## ordered Ga0.75In0.25Sb (space group R3m)
DFT (LDA) results
theoretical density: 5.752 g cm⁻³
mean NN distance: 2.642 angstrom
cell parameter a: 4.355 angstrom
c: 42.77 angstrom
⟨dNN⟩ (In site, 4-fold coordination): 2.746 angstrom

## cuprous chloride (space group I41/amd), uniaxial [100] strain of +2.4%, laterally clamped
PET-MAD-S 1.6 (machine-learned potential) results
strain energy Es: 1.207 meV atom⁻¹
σ (uniaxial, tension positive): 0.738 GPa

## ordered Mg0.5Cd0.25Zn0.25S (space group C2/m)
DFT (PBEsol) results
remark: doubtful
average electron effective mass: 0.28 m_e

## CeNi4Si (space group Cmmm), +1.5% biaxial strain in the (001) plane, other dimensions held
SevenNet-l3i5 (machine-learned potential) results
strain energy Es: 6.193 meV atom⁻¹
average in-plane stress (σxx + σyy)/2 (tensile > 0): 4.613 GPa

## In2Ge4O11 (space group P-1)
r²SCAN+D3(BJ) results
cell volume per atom: 15.6 Å^3/atom

## LaYLuScO6 (space group R3)
DFT (PBEsol) results
E_form: -3.50 eV per atom

## Cd2SnS2Se (space group Imm2), lattice parameters set to Zn2SnS2Se values
DFT (LDA) results
density of states within about 0.2 eV of the Fermi energy: 0.176 states/eV per atom

## chromium thiophosphate (space group C2/m), alternating spin-up and spin-down (110) planes
optB88-vdW results
largest atomic spin magnetic moment: 2.852 μ_B
energy relative to the FM-initialized state: 10.72 meV per Cr atom
expt.: CrPS4 (C2/m): ordered moment = 2.8 μB (for Cr, 3 K, neutron powder diffraction)

## AgCrP2Se6, atomically thin sheet
DFT (PBEsol) results
net magnetization: 0.30 μ_B/atom

## AlP (space group P-6m2)
DFT (LDA) results
density of states within about 0.2 eV of the Fermi energy: 0.315 states/eV per atom
mean Fermi velocity ⟨vF⟩: 11.48 10⁵ m/s
ΔE relative to the ZB phase: 420.0 meV atom⁻¹

## Na2KTe3 (space group P-62m)
PBE+D3(BJ) results
density of states within about 0.4 eV of the Fermi energy: 0.429 states/eV per atom

## ordered Ge0.25Si0.75O2 (space group Cmmm), under biaxial strain of -0.5% in the (001) plane
DFT (LDA) results
calculated direct gap Eg,dir: 3.867 eV

## In2GaPSb2 (space group Imm2), +3.6% shear, axes [100] and [001]
DFT (PBE) results
remark: without LO-TO splitting
maximum zone-center phonon frequency (no LO-TO splitting): 290 cm-1

## InAlO3 (space group R32), uniaxial [1-100] strain of +2.25%, laterally clamped
PBEsol+D3(BJ) results
calculated direct gap Eg,dir: 2.546 eV

## Tm2HfV2Sb6 (space group Pmmn)
DFT (PBE) results
cell parameter a: 5.795 angstrom
length of lattice vector b: 8.777 angstrom
c: 10.06 angstrom

## FeNbSe4 (space group P-6m2), +0.75% uniaxial deformation along [11-20]
rev-vdW-DF2 results
c: 12.21 angstrom
theoretical density: 6.318 g cm⁻³
mean NN distance: 2.508 angstrom
d_min(Fe–first shell): 2.423 angstrom
distance from iron to the furthest atom in its first coordination sphere: 2.428 angstrom
mean lateral strain ε_lat: -0.181 %

## beta-tin-type indium(III) antimonide
SCAN results
calculated band gap Eg: 0.00 eV
expt.: InSb (sphalerite, F-43m): band gap = 0.17 eV (300 K, direct)

## YSc2GaN4 (space group Cm)
revTPSS results
remark: doubtful
average electron effective mass: 0.33 m_e

## CoNi2Si6 (space group P-3m1), under biaxial strain of -0.5% in the (0001) plane
DFT (LDA) results
density of states within about 0.2 eV of the Fermi energy: 0.201 states/eV per atom

## RuCoGeSi (space group P4mm)
SevenNet-0 (machine-learned potential) results
c44: 10.07 GPa
VRH Poisson's ratio: 0.450
polycrystalline P-wave velocity: 5.047 km/s
polycrystalline shear wave velocity: 1.526 km/s
θD from elastic constants: 223.6 K

## TaNb (space group P4/nmm), -2% biaxial strain in the (001) plane
DFT (PBE) results
calculated band gap Eg: 0.00 eV

## Ga4N3As (space group Pmm2)
DFT (PBE) results
density of states within about 0.2 eV of the Fermi energy: 0.086 states/eV per atom

## 3C-germanium carbide
DFT (r2SCAN) results
cell volume per atom: 11.9 Å^3/atom

## PbTi2GeO6 (space group P4mm)
DFT (LDA) results
cell volume per atom: 12.2 Å^3/atom